Computed values

orthorhombic TiZrSi₂ [Pmc2₁], +2% [001] uniaxial strain by DFT-PBEsol → volume 16 Å³/atom
monoclinic AlGaIn₄N₆ [Cm] by PET-MAD-S 1.6 (machine-learned potential) → bulk modulus 156 GPa
WZ GaAs, +3.6% [0001] uniaxial strain by AM05 (remark: without LO-TO splitting) → top optical phonon 262 cm-1; vs expt.: GaAs (P63mc): highest zone-centre phonon = 267 cm⁻¹ (nanostructure, Raman scattering at room temperature)
rhombohedral FeLa₂NaO₆ [R3̄], +2% biaxial strain parallel to (112̄0) by LAK → net moment 0.3 μB/atom